DFT results

Task: estimate the GGA-PBEsol result for Sc4PtNi2In in R-3m.
Answer: incompressibility 113 GPa

Q: What does DFT-LDA give for VAu3 in Pm-3m?
A: The incompressibility is 180 GPa.

Q: What does GFN1-xTB (tight binding) give for In4BP5 in I-4m2?
A: The incompressibility is 78 GPa.

Q: What does r²SCAN give for chalcopyrite AgInTe2?
A: The incompressibility is 42 GPa.
As measured, it has a bulk modulus of 34.01 GPa (powder).